compound  space group  theory  result  experimental value
(H3O)2ZrF6  C2/c  HSE  calculated least direct gap 8.68 eV; calculated band gap with spin-orbit coupling 8.68 eV  -
Bi1 K1 Rb2  P6₃/mmc, no. 194  HSE  calculated least direct gap 0.46 eV; calculated band gap with spin-orbit coupling 0.00 eV  -
γ-eucryptite (LiAlSiO4)  Pc  HSE  calculated least direct gap 7.10 eV; calculated band gap with spin-orbit coupling 7.04 eV  -
MnSnF6  R-3  HSE  calculated least direct gap 4.08 eV; calculated band gap with spin-orbit coupling 4.08 eV  -
Fe1 H6 N1 O6 P2  P6₃mc, no. 186  HSE  calculated least direct gap 3.75 eV  -
B1 Li5 S4  Pmmn, no. 59  HSE  calculated least direct gap 4.34 eV; calculated band gap with spin-orbit coupling 4.30 eV  -
Al2 As3 Rb3  P2₁/m, no. 11  HSE  calculated least direct gap 2.06 eV; calculated band gap with spin-orbit coupling 2.06 eV  -
Ag2 Be1 Br4  I4̄2m, no. 121  HSE  calculated least direct gap 3.72 eV; calculated band gap with spin-orbit coupling 3.65 eV  -
Al1 La2 O6 Rh1  Fm3̄m, no. 225  HSE  calculated least direct gap 3.35 eV; calculated band gap with spin-orbit coupling 3.20 eV  -
B2 KCl  Pm3̄m, no. 221  HSE  calculated least direct gap 6.75 eV; calculated band gap with spin-orbit coupling 6.51 eV  KCl (Fm-3m): band gap 8.7 eV, band gap 8.69 eV (ambient conditions)
Fe1 Li4 O4  P1̄, no. 2  HSE  calculated least direct gap 1.90 eV  -
Mg2MnF6  P42/mnm  HSE  calculated least direct gap 5.78 eV  -
As4 Co3 Mg3 O16  P2₁/c, no. 14  HSE  calculated least direct gap 4.04 eV  -
Co1 Hf1 Li4 O6  C2, no. 5  r2SCAN+U  calculated least direct gap 2.03 eV; calculated band gap with spin-orbit coupling 1.91 eV  -
Ag1 Bi1 Pt1 S3  P2₁2₁2₁, no. 19  r²SCAN  calculated least direct gap 0.95 eV; calculated band gap with spin-orbit coupling 0.68 eV  -
Ag6GeO4(SO4)  I41/amd  HSE  calculated least direct gap 0.78 eV; calculated band gap with spin-orbit coupling 0.78 eV; calculated least direct gap with spin-orbit coupling 0.78 eV  -
Ra3Bi2O6  I4/mmm  HSE  calculated least direct gap 1.85 eV; calculated band gap with spin-orbit coupling 1.18 eV; calculated least direct gap with spin-orbit coupling 1.46 eV  -
Ca1 Cl3 H1  P2₁/c, no. 14  HSE  calculated least direct gap 7.19 eV; calculated band gap with spin-orbit coupling 7.19 eV  -
Cs1 Lu1 S2  P6₃/mmc, no. 194  HSE  calculated least direct gap 3.90 eV; calculated band gap with spin-orbit coupling 2.99 eV  -
Ag1 Bi1 S2  C2/c, no. 15  HSE  calculated least direct gap 1.89 eV; calculated band gap with spin-orbit coupling 1.39 eV; calculated least direct gap with spin-orbit coupling 1.53 eV  Ag1 Bi1 S2 (alloy, Fm-3m): band gap 0.98 eV (295 K, UV-Vis-NIR absorption)
Na2HfGeTe4  P2/m  HSE  calculated least direct gap 0.85 eV; calculated band gap with spin-orbit coupling 0.66 eV; calculated least direct gap with spin-orbit coupling 0.77 eV  -
Zn2Fe3RhO8  R-3m  GW (G0W0 from r2SCAN)  calculated least direct gap 2.09 eV; calculated band gap with spin-orbit coupling 2.03 eV; quasiparticle weight at valence top 0.67; quasiparticle weight at conduction bottom 0.65  -
Ba2SiTe4  P21/m  HSE  calculated least direct gap 1.83 eV; calculated band gap with spin-orbit coupling 1.60 eV; calculated least direct gap with spin-orbit coupling 1.65 eV  -
AgB3O5  Pna21  HSE  calculated least direct gap 4.10 eV; calculated band gap with spin-orbit coupling 3.96 eV  -